First-principles data

With PBEsol, we obtain for NaFeF₆ [R3̄, no. 148] a volumetric mass density of 3.277 g/cc, a ⟨d_NN⟩ of 1.873 Å, a lattice parameter a of 7.176 Å, a c-axis length of 6.573 Å and a mean bond length between the Na site and its 12 nearest neighbours of 2.702 Å. With r²SCAN, we obtain for YAg5Al2 [I4/mmm] a volumetric mass density of 7.794 g/cc, a ⟨d_NN⟩ of 2.772 Å, a lattice parameter a of 4.702 Å, a c-axis length of 13.15 Å and a mean distance between the Ag site and its first-shell neighbors of 3.025 Å. Calculations on AuPbBi [P3m1] with PBEsol yield a volumetric mass density of 12.09 g/cc, a ⟨d_NN⟩ of 2.841 Å, a lattice parameter a of 4.387 Å, a c-axis length of 5.052 Å and a mean bond length between the Pb site and its 3 nearest neighbours of 2.889 Å. With HSE06, we obtain for Ca₂Mg₂SiGe [Cm, no. 8] a volumetric mass density of 2.756 g/cc, a ⟨d_NN⟩ of 2.862 Å, a lattice parameter a of 14.98 Å, a b-axis length of 8.870 Å, a c-axis length of 11.19 Å and a conventional unit cell angle β of 132.0 deg. With r²SCAN, we obtain for HfPtGe [Pnma, no. 62] a volumetric mass density of 14.71 g/cc, a ⟨d_NN⟩ of 2.590 Å, a lattice parameter a of 6.631 Å, a b-axis length of 3.964 Å, a c-axis length of 7.665 Å and a mean bond length between the Hf site and its 13 nearest neighbours of 3.023 Å. In experiments on it, a = 6.607, b = 3.954, c = 7.625 Å (powder XRD, on the paper's own axes). Calculations on Al4B2N4AsP [Cm] with r²SCAN yield a volumetric mass density of 3.539 g/cc, a ⟨d_NN⟩ of 1.788 Å, a lattice parameter a of 5.647 Å, a b-axis length of 9.221 Å, a c-axis length of 5.646 Å and a conventional unit cell angle β of 111.5 deg. With r²SCAN, we obtain for Al₅N₂Sb₃ [Cm, no. 8] a volumetric mass density of 4.394 g/cc, a ⟨d_NN⟩ of 2.220 Å, a lattice parameter a of 12.15 Å, a b-axis length of 3.177 Å, a c-axis length of 11.03 Å and a conventional unit cell angle β of 110.3 deg. With r²SCAN, we obtain for Ga4NAs2Bi [R3m] a volumetric mass density of 6.181 g/cc, a ⟨d_NN⟩ of 2.305 Å, a lattice parameter a of 3.924 Å, a c-axis length of 39.39 Å and a mean bond length between the Bi site and its 4 nearest neighbours of 2.681 Å. With rVV10, we obtain for GaBNP [Cmm2, no. 35] a volumetric mass density of 3.095 g/cc, a ⟨d_NN⟩ of 1.663 Å, a lattice parameter a of 3.244 Å, a b-axis length of 7.403 Å, a c-axis length of 5.607 Å and a mean bond length between the P site and its 2 nearest neighbours of 1.891 Å. With PBEsol, we obtain for MoPd₃ [P6₃/mmc, no. 194] a volumetric mass density of 11.82 g/cc, a ⟨d_NN⟩ of 2.682 Å, a lattice parameter a of 5.446 Å, a c-axis length of 4.540 Å and a mean bond length between the Pd site and its 12 nearest neighbours of 2.745 Å. With r²SCAN, we obtain for InHgGaF₆ [P312, no. 149] a volumetric mass density of 5.438 g/cc, a ⟨d_NN⟩ of 2.044 Å, a lattice parameter a of 5.769 Å, a c-axis length of 5.288 Å and a mean bond length between the Hg site and its 6 nearest neighbours of 2.330 Å. Calculations on Cr₃SiP [Cmcm, no. 63] with PBEsol yield a volumetric mass density of 5.575 g/cc, a ⟨d_NN⟩ of 2.307 Å, a lattice parameter a of 2.908 Å, a b-axis length of 12.26 Å, a c-axis length of 7.186 Å and a mean bond length between the Si site and its 6 nearest neighbours of 2.501 Å. Calculations on ordered InTe₀.₅Se₀.₅ [P3m1, no. 156] (ordered, space group P3m1, 0% unlike pairs) with HSE06+D3 yield a volumetric mass density of 5.470 g/cc and a ⟨d_NN⟩ of 2.738 Å. With HSE06+D3, we obtain for CH₄ [I4̄3m, no. 217] (remark: doubtful: the pseudopotential, basis or grid may have caused an error) a volumetric mass density of 0.567 g/cc. Calculations on C₂H₆N₄Se₂ [P2₁/c, no. 14] with HSE06+D3 yield a volumetric mass density of 2.520 g/cc, a ⟨d_NN⟩ of 1.181 Å, a lattice parameter a of 6.307 Å, a b-axis length of 4.755 Å, a c-axis length of 12.02 Å and a conventional unit cell angle β of 116.9 deg. With r²SCAN, we obtain for cabriite (Pd₂CuSn) (at 4 GPa) a volumetric mass density of 10.91 g/cc, a ⟨d_NN⟩ of 2.722 Å and a shortest Pd–X distance (X any atom) of 2.650 Å. When Pd2CuSn (cabriite, Pmmm) at ambient pressure is measured, the density is 10.7 g/cm³ (calculated from measured cell, X-ray). With r²SCAN, we obtain for Ag₂TiSSe₂ [Cmc2₁, no. 36] a volumetric mass density of 5.255 g/cc, a ⟨d_NN⟩ of 2.406 Å, a lattice parameter a of 11.81 Å, a b-axis length of 7.024 Å, a c-axis length of 6.909 Å and a mean bond length between the Ti site and its 4 nearest neighbours of 2.353 Å. Calculations on AgNbO3 [C2/m] with PBEsol yield a volumetric mass density of 5.797 g/cc, a ⟨d_NN⟩ of 1.941 Å, a lattice parameter a of 9.505 Å, a c-axis length of 7.168 Å, a conventional unit cell angle β of 93.10 deg and a mean bond length between the Ag site and its 2 nearest neighbours of 2.084 Å. In experiments on AgNbO3 (perovskite type), the density is 6.782 g/cm³ (X-ray cell volume). With PBEsol, we obtain for Cu₄Ga [I4/m, no. 87] a volumetric mass density of 8.931 g/cc, a ⟨d_NN⟩ of 2.556 Å, a lattice parameter a of 5.766 Å, a c-axis length of 3.623 Å and a mean bond length between the Cu site and its 12 nearest neighbours of 2.572 Å. Calculations on ZrTaGaC [P3m1] with r²SCAN yield a volumetric mass density of 9.545 g/cc, a ⟨d_NN⟩ of 2.381 Å, a lattice parameter a of 3.198 Å, a c-axis length of 27.80 Å and a mean bond length between the Ta site and its 3 nearest neighbours of 2.189 Å. With r²SCAN, we obtain for Na₄In₄Po₃Te [Cm, no. 8] a volumetric mass density of 5.418 g/cc, a ⟨d_NN⟩ of 3.035 Å, a lattice parameter a of 8.646 Å, a b-axis length of 10.28 Å, a c-axis length of 9.263 Å and a conventional unit cell angle β of 103.6 deg. Calculations on TaW₂Pb [Ama2, no. 40] with r²SCAN yield a volumetric mass density of 17.63 g/cc, a ⟨d_NN⟩ of 2.682 Å, a lattice parameter a of 5.222 Å, a b-axis length of 7.391 Å, a c-axis length of 7.378 Å and a mean bond length between the Pb site and its 12 nearest neighbours of 2.919 Å. With r²SCAN, we obtain for ZrScP₄ [P6/mmm, no. 191] a volumetric mass density of 4.358 g/cc, a ⟨d_NN⟩ of 2.536 Å, a lattice parameter a of 4.064 Å, a c-axis length of 6.928 Å and a mean bond length between the P site and its 3 nearest neighbours of 2.346 Å. With r²SCAN, we obtain for AuNa₂AsS₄ [Pmn2₁, no. 31] a volumetric mass density of 3.968 g/cc, a ⟨d_NN⟩ of 2.375 Å, a lattice parameter a of 7.688 Å, a b-axis length of 6.930 Å, a c-axis length of 7.008 Å and a mean bond length between the Au site and its 4 nearest neighbours of 2.816 Å. With r²SCAN, we obtain for Sc₄Pt₂PdLi [R3̄m, no. 166] a volumetric mass density of 7.915 g/cc, a ⟨d_NN⟩ of 2.827 Å, a lattice parameter a of 4.656 Å, a c-axis length of 22.91 Å and a mean bond length between the Li site and its 8 nearest neighbours of 2.878 Å. With PBEsol, we obtain for Pt₃Cu₄ [R3m, no. 160] a volumetric mass density of 15.11 g/cc, a ⟨d_NN⟩ of 2.571 Å, a lattice parameter a of 2.677 Å, a c-axis length of 44.59 Å and a mean bond length between the Pt site and its 12 nearest neighbours of 2.695 Å. Calculations on Ta₃TiMn₈Ga₄ [Pm3̄m, no. 221] with PBEsol yield a volumetric mass density of 10.48 g/cc, a ⟨d_NN⟩ of 2.557 Å, a lattice parameter a of 5.920 Å and a mean bond length between the Ga site and its 8 nearest neighbours of 2.563 Å. With PBEsol, we obtain for Ti₂ZrO₆ [P3̄m1, no. 164] a volumetric mass density of 5.375 g/cc, a ⟨d_NN⟩ of 2.044 Å, a lattice parameter a of 3.486 Å, a c-axis length of 8.304 Å and a mean bond length between the Ti site and its 8 nearest neighbours of 2.088 Å. In the lab, Ti2ZrO6 (srilankite, Pbcn) shows a density of 4.77 g/cm³. With HSE06, we obtain for Li₄Cl₂IBr [I4̄, no. 82] a volumetric mass density of 2.598 g/cc, a ⟨d_NN⟩ of 2.454 Å, a lattice parameter a of 5.822 Å, a c-axis length of 11.52 Å and a mean bond length between the Li site and its 4 nearest neighbours of 2.520 Å. With PBEsol, we obtain for MgLa₂Co₂ [Cmmm, no. 65] (AFM stacking of FM (001) layers) a volumetric mass density of 6.083 g/cc and a ⟨d_NN⟩ of 2.669 Å. Calculations on ErPdO₂ [R3̄m, no. 166] with PBEsol yield a volumetric mass density of 8.421 g/cc, a ⟨d_NN⟩ of 2.032 Å, a lattice parameter a of 3.412 Å, a c-axis length of 17.93 Å and a mean bond length between the Pd site and its 2 nearest neighbours of 1.970 Å. With r2SCAN+D3(BJ), we obtain for TeCl₄ [I4₁/amd, no. 141] a volumetric mass density of 3.054 g/cc, a ⟨d_NN⟩ of 2.453 Å, a lattice parameter a of 14.90 Å, a c-axis length of 10.55 Å and a mean distance between the Cl site and its first-shell neighbors of 2.626 Å. As measured, TeCl4 (C2/c) has a density of 3 g/cm³ (298 K).